First-principles data

AgCu3S2Se4Si2 (space group #1) | r2SCAN0 (remark: doubtful: it includes the strain energy of another functional's geometry) | ΔH_mix relative to Cu2SiSSe2 (Cmc21) and Ag2SiSSe2 (Cmc21): 8.165 meV per atom
BiNb2Pd9 (space group #123), Sc_{Nb}, 1 in 4 | r2SCAN | electronic DOS in a window of about ±0.4 eV centered on the Fermi energy: 0.511 states/eV per atom
Si5C (space group P2/m), neutral Si vacancy (site 1 of 5), 24-atom cell | GFN1-xTB (tight binding) | electronic DOS in a window of about ±0.4 eV centered on the Fermi energy: 0.322 states/eV per atom
Fe8Sn (space group #139) | PET-OMat-S (machine-learned potential) | atomic volume: 12.1 Å³ per atom
BrHHfSe (space group #160), nanosheet, 1 layer | r2SCAN+SOC (remark: doubtful: it includes the strain energy of another functional's geometry) | E_form: -1.28 eV/atom
B4Mo3V3 (space group #5), Zr_{V} (12-fold site), 1 in 9 | PBEsol | ΔE_sub: 1.52 eV
Ca2Se4SrY (space group #10), neutral V_{Y}, 32-atom cell | r2SCAN | electronic DOS in a window of about ±0.4 eV centered on the Fermi energy: 0.156 states/eV per atom
strontium orthostannate (space group #138), W_{Sn}, 1 in 4 | sX-LDA | calculated maximum gap around the Fermi energy: 2.591 eV | calculated E_LUMO − E_HOMO: 1.152 eV | total spin magnetic moment of the cell: 2 μB | largest atomic spin magnetic moment: 1.594 μB [experiment: undoped Sr2SnO4 (Cmce): optical gap 4.6 eV (roughly, at an unstated temperature, by optical absorption)]
AlCuPt (1 1 0) (space group #216), 4.1 Å film | r2SCAN+SOC | work function Φ: 4.65 eV
MnSe8Sn2V (space group #2) | r2SCAN+rVV10 (remark: not the ground state) | atomic volume: 23.5 Å³ per atom
Zr2Al (space group Cmcm) | N12 | electronic DOS in a window of about ±0.4 eV centered on the Fermi energy: 0.948 states/eV per atom
BiIr2SbSe2 (space group #4) | LDA | threshold energy for strong absorption (10 per micrometer): 1.400 eV | R(589 nm): 52.91 % | real refractive index (589 nm): 4.933 | Im(ñ) at 589 nm: 2.589 | real refractive index (193 nm): 1.503 | Im(ñ) at 193 nm: 2.371